Computed values

Q: What does DFT (r2SCAN) give for YHf2N3 (#164)?
A: The volume is 12.4 Å³/atom.

Task: estimate the r²SCAN+rVV10 result for NbIrSe4 (#31).
Answer: volume 21.9 Å³/atom

In the lab, ZnCr2O4 (Fd-3m) shows a volume of 10.32 Å³/atom (298 K, diffraction).
Q: What does r²SCAN+U give for ZnCr2O4 (Fd-3m)?
A: The volume is 10.3 Å³/atom.

Q: What does r²SCAN+rVV10 give for a disordered solid solution of Bi2Sb2Te3 (#166)?
A: The volume is 33.6 Å³/atom.

Task: estimate the r²SCAN+rVV10 result for Pb3SnTe4 (#221).
Answer: volume 33.6 Å³/atom

Q: What does DFT (r2SCAN) give for a disordered solid solution of MgMo0.25W0.75O4 (#13)?
A: The volume is 10.9 Å³/atom.

Task: estimate the DFT (r2SCAN) result for MnV5O12 (#5).
Answer: volume 13.4 Å³/atom

Task: estimate the DFT (r2SCAN) result for BiInO2 (P63/mmc).
Answer: volume 16.8 Å³/atom

Task: estimate the DFT (r2SCAN) result for Th2Re2Si2C (#12).
Answer: volume 18.5 Å³/atom

Q: What does r²SCAN+rVV10 give for a disordered solid solution of Sr0.057Hg0.943Se (#216) (remark: The cell didn't keep the structure that is given, since its atoms moved up to 1.9 Å from their sites, so its values are those of a distorted form)?
A: The volume is 28.6 Å³/atom.

Task: estimate the DFT (r2SCAN) result for a random alloy of Ni3Si0.5Fe0.5 (Pm-3m).
Answer: volume 10.6 Å³/atom

Q: What does DFT (r2SCAN) give for Zr2N2Se (P63/mmc)?
A: The volume is 15.3 Å³/atom.

Q: What does DFT (r2SCAN) give for a disordered solid solution of Mn0.5V0.5B (#63)?
A: The volume is 8.7 Å³/atom.

Task: estimate the DFT (r2SCAN) result for Hf4C3O (#65).
Answer: volume 12.3 Å³/atom

Task: estimate the DFT (r2SCAN) result for a random alloy of Mn2.5Zr2.5Si3 (P63/mcm).
Answer: volume 16.6 Å³/atom

Q: What does DFT (r2SCAN) give for a random alloy of Sr0.5Ca0.5Ta2O6 (Pnma)?
A: The volume is 12.8 Å³/atom.